First-principles data

| Crystal | Space group | Case | experiment | Theory | Remark | Average volume per atom [Å³/atom] |
|---|---|---|---|---|---|---|
| c-BN | - | - | volume 5.91 Å³/atom (diffraction) | GGA-PBEsol | - | 5.9 |
| NbPBr | P3m1 | - | - | PBE+D3(BJ) | - | 20.0 |
| PbGe7 | Pmm2 | - | - | SevenNet-l3i5 (machine-learned potential) | - | 25.9 |
| tetragonal TiRu$_{2}$Al | P4/mmm, no. 123 | +3% strain applied along the [001] axis | - | GGA-PBE | - | 14.4 |
| tetragonal BaPbRu$_{2}$O$_{6}$ | P4/mmm, no. 123 | - | - | GGA-PBE | - | 12.9 |
| orthorhombic CuGaAl | Fmmm, no. 69 | -1.5% isotropic strain within the (001) plane | - | SevenNet-l3i5 (machine-learned potential) | doubtful: it relaxed to a cell whose proportions differ from the given one's by over 8% | 15.1 |
| orthorhombic Co$_{2}$PdSi$_{6}$ | Immm, no. 71 | - | - | GGA-PBE | - | 13.9 |
| tetragonal NbAs | I4$_{1}$md, no. 109 | - | volume 17.39 Å³/atom (diffraction) | GGA-PBE | - | 17.9 |
| SnGa2O4 | Ama2 | - | - | SevenNet-l3i5 (machine-learned potential) | - | 15.7 |
| rhombohedral Sc$_{2}$O$_{3}$ | R-3c, no. 167 | -1% strain applied along the [0001] axis | unstrained Sc2O3 (Ia-3): volume 11.89 Å³/atom (296 K, diffraction) | GGA-PBEsol | - | 11.5 |
| tetragonal SnSi$_{2}$CGe$_{2}$ | I-4m2, no. 119 | -0.8% isotropic strain within the (001) plane | - | r²SCAN | - | 18.9 |
| trigonal ordered TaS$_{0.5}$Se$_{1.5}$ | P3m1, no. 156 | - | - | PBE+D3(BJ) | - | 20.4 |
| monoclinic BaMn$_{2}$Sb$_{2}$O$_{7}$ | C2, no. 5 | - | - | PBE+U | - | 17.3 |
| L12 NbRu$_{3}$ | - | - | - | r²SCAN | - | 14.6 |
| tetragonal ordered InP$_{0.5}$Sb$_{0.5}$ | P-4m2, no. 115 | - | - | DFT-LDA | - | 29.1 |
| orthorhombic MgNi$_{2}$AgGe$_{2}$ | Pmn2$_{1}$, no. 31 | - | - | GGA-PBE | - | 15.3 |
| rhombohedral BaMg$_{2}$V$_{2}$O$_{8}$ | R-3, no. 148 | - | BaMg2V2O8 (I41/acd): volume 12.55 Å³/atom (diffraction) | PBE+U | - | 13.4 |
| TaSiGe2 | P-4m2 | - | - | GGA-PBEsol | - | 23.2 |
| hcp Ni | P6$_{3}$/mmc, no. 194 | P = 4.5 GPa | Ni (Fm-3m) at ambient pressure: volume 10.94 Å³/atom (diffraction) | r²SCAN | - | 10.4 |
| tetragonal Cd$_{2}$SnSe$_{2}$Te | I4/mmm, no. 139 | - | - | PET-OMat-S (machine-learned potential) | - | 27.0 |
| C14 HfFe$_{2}$ | - | - | - | PET-OMat-S (machine-learned potential) | - | 13.9 |
| tetragonal LaYAl$_{2}$O$_{6}$ | I-42m, no. 121 | +1% strain applied along the [001] axis | - | SevenNet-l3i5 (machine-learned potential) | - | 10.8 |
| monoclinic ordered Zr$_{0.25}$Ti$_{0.75}$O$_{2}$ | C2/m, no. 12 | +1% isotropic strain within the (001) plane | - | PET-MAD-S 1.6 (machine-learned potential) | - | 11.1 |
| tetragonal La$_{2}$NiSnO$_{6}$ | P4/mmm, no. 123 | P = 6 GPa | - | PET-OMat-S (machine-learned potential) | - | 12.6 |